formula, symmetry, case, measured, functional, volume [Å³/atom]
BaPbHgO2I2, Cm, -, -, DFT (r2SCAN), 28.2
Ti3TaCo4Si4, Pmm2, -, -, MACE-MPA-0 (machine-learned potential), 12.9
Zn3Pt2Ga4, C2/m, -, -, DFT (r2SCAN), 15.9
Nb4Au3, P6/mmm, -, -, hybrid DFT (HSE06), 17.7
Hf6CO2, P-31m, -, -, mBEEF, 15.1
LuAl2, P6/mmm, -, -, DFT (PBEsol), 19.1
ZnAs2Te, R3m, -, -, PET-MAD-S 1.6+D3(BJ) (machine-learned potential), 25.2
RuIrNi3Al5, P4mm, +1% biaxial strain in the (001) plane, -, PET-OMAD-S (machine-learned potential), 12.5
IrPd5Si3, I-4m2, -, -, DFT (LDA), 14.7
ZrCu8, I4/mmm, -, -, DFT (PBEsol), 12.6
O2ClF, Cc, -, -, PBEsol+D3, 14.3
CaAuBi, P6_3/mmc, -, CaAuBi (F-43m): volume 26.80 Å³/atom (diffraction), DFT (PBEsol), 26.3